{"formula": "Cd2SrSb2", "sg": "P-3m1", "xc": "rev-vdW-DF2", "calculated band gap [eV]": 0.00}
{"formula": "K2B4O7", "sg": "P-1", "xc": "hybrid DFT (HSE06)", "calculated band gap [eV]": 6.52}
{"formula": "zinc-blende AlP", "sg": "F-43m", "case": "on the r2SCAN structure", "observed": "band gap 2.42 eV (zincblende, 300 K, indirect)", "xc": "QSGW with the vertex", "calculated band gap [eV]": 2.72}
{"formula": "K2Ce(PO4)2", "sg": "I41/amd", "case": "on the r2SCAN structure", "observed": "K2Ce(PO4)2 (P21/c): band gap 2.46 eV (optical absorption)", "xc": "DD-RSH-CAM with spin-orbit coupling", "calculated band gap [eV]": 6.73}
{"formula": "CdTbCsSe3", "sg": "Cmcm", "case": "at the r2SCAN+rVV10 geometry", "observed": "band gap 2.67 eV (single crystal, (010) face)", "xc": "mTASK", "remark": "4f levels left out", "calculated band gap [eV]": 3.92}
{"formula": "HgSO4", "sg": "Pmn21", "observed": "band gap 4.13 eV (298 K, UV-Vis-NIR transmittance)", "xc": "revPBE+D3", "calculated band gap [eV]": 1.49}
{"formula": "W2Na2O7", "sg": "Cmce", "xc": "r²SCAN0", "calculated band gap [eV]": 6.66}
{"formula": "CuFeSe2", "sg": "P-42m", "xc": "OFR2", "calculated band gap [eV]": 0.39}